Computed values

Crystal  Symmetry  Case  expt.  Method  Remark  Result
tetragonal Sc₃PdNi₂  P4/mmm, no. 123  -  -  DFT-PBEsol  -  average DOS within approximately ±0.2 eV of the Fermi level 0.607 states/eV per atom; modulus of rigidity (Hill average) 44.10 GPa; Hill-averaged Young's modulus 118.0 GPa; elastic stiffness coefficient c11 168.6 GPa; elastic stiffness coefficient c12 91.00 GPa; elastic stiffness coefficient c13 100.7 GPa
cubic CaLa₂O₄  Fd3̄m, no. 227  -  -  SevenNet-0 (machine-learned potential)  -  modulus of rigidity (Hill average) 32.96 GPa; Hill-averaged Young's modulus 88.36 GPa; elastic stiffness coefficient c11 130.3 GPa; elastic stiffness coefficient c12 73.15 GPa; elastic stiffness coefficient c44 36.24 GPa; ν_VRH 0.340
orthorhombic Ba₃Ag₃Cd₂InGe₆  F222, no. 22  -  -  PET-OMat-S (machine-learned potential)  -  atomic volume 24.9 Å3/atom
tetragonal triuranium silicide  -  -  -  hybrid DFT (HSE06)  -  average DOS within approximately ±0.4 eV of the Fermi level 1.116 states/eV per atom
monoclinic Sr₂Bi₂O₂Se₃  C2/m, no. 12  +1.5% biaxial strain in the (001) plane  -  hybrid DFT (HSE06)  -  largest Sr–ligand distance in the first coordination shell 2.487 Å; lattice strain perpendicular to the (001) planes -0.884 %
orthorhombic Cd₄MgHgSe₄Te₂  Pmm2, no. 25  at 6 GPa  -  hybrid DFT (HSE06)  -  calculated Eg (direct) 1.380 eV
rhombohedral Ti₃MoN₄  R3̄m, no. 166  +3% biaxial strain in the (0001) plane  -  DFT (r2SCAN)  -  lattice strain perpendicular to the (0001) planes -2.560 %
tetragonal VZnGa₂  I4̄m2, no. 119  +1.2% uniaxial strain along [001]  -  vdW-DF3-opt2  -  atomic volume 14.4 Å3/atom
TaV2N3  R32  -  -  RPA@r²SCAN  -  formation energy per atom -1.20 eV atom⁻¹
Al7P4Sb3  R3  -3% biaxial strain in the (11-20) plane  -  DFT (r2SCAN)  -  calculated Eg (direct) 1.604 eV
orthorhombic ordered Cd₀.₇₅Hg₀.₂₅S  Amm2, no. 38  -  -  hybrid DFT (HSE06)  -  lattice parameter a 4.197 Å; unit cell dimension b 10.12 Å; c 10.17 Å; mass density 5.122 g/cm^3; average distance from each atom to its closest neighbor 2.521 Å; minimum distance from Hg to its nearest neighbors 2.520 Å
rhombohedral W₂PtAl₃  R3̄m, no. 166  -  -  hybrid DFT (HSE06)  without LO-TO splitting  highest phonon wavenumber at q = 0 (without LO–TO splitting) 592 1/cm
tetragonal BaSrCa₂Bi₂O  I4mm, no. 107  -  -  hybrid DFT (HSE06)  -  calculated band gap Eg 1.21 eV
trigonal Al₂SSe₂  P3̄m1, no. 164  -  -  RPA@r²SCAN  -  formation energy per atom -1.09 eV atom⁻¹
trigonal TaSn₃S₂Se₆  P3m1, no. 156  -  -  rev-vdW-DF2  -  formation energy per atom -0.47 eV atom⁻¹
TlSnBi  R3m  -  -  PET-OMat-S (machine-learned potential)  without LO-TO splitting  highest phonon wavenumber at q = 0 (without LO–TO splitting) 118 1/cm
MgMnH6  P312  -  -  DFT-PBEsol  not the ground state  magnetic moment 0.38 μB/atom
orthorhombic strontium pyrotantalate (Sr₂Ta₂O₇)  Cmc2₁, no. 36  -  volume = 13.84 Å³/atom (diffraction)  DFT-PBEsol  -  atomic volume 13.9 Å3/atom
hexagonal Eu₄PdCuZn₂  P6̄m2, no. 187  -  -  HSE03  -  spin polarization near the Fermi level 39.61 %; max. atomic spin moment ms 7.051 μ_B
orthorhombic Y₂Sn₃  Cmcm, no. 63  -  -  hybrid DFT (HSE06)  -  atomic volume 28.2 Å3/atom
tetragonal BaPtGe₃  I4mm, no. 107  -  a = 4.564, c = 10.234 Å (293 K, diffraction)  DFT (r2SCAN)  -  lattice parameter a 4.596 Å; c 10.24 Å; mass density 8.447 g/cm^3; average distance from each atom to its closest neighbor 2.716 Å
tetragonal La₂RhIn₄Pb₂  I4/mmm, no. 139  -  -  DFT-PBEsol  -  elastic stiffness coefficient c33 133.1 GPa; elastic stiffness coefficient c44 18.53 GPa; ν_VRH 0.302; longitudinal wave velocity of the polycrystalline aggregate 3.491 km/s; polycrystalline shear wave velocity 1.859 km/s; elastic Debye temperature θD 208.3 K
monoclinic RbNaZn₃O₄  Cm, no. 8  -  -  DFT-PBEsol  doubtful  harmonic mean of the directional hole effective masses 1.052 m_e
orthorhombic Hg₇O₃Cl₂  Pbcm, no. 57  +2% biaxial strain in the (001) plane  unstrained Hg7O3Cl2 (Pbcm): volume = 22.09 Å³/atom (diffraction)  r²SCAN+D4  -  atomic volume 22.4 Å3/atom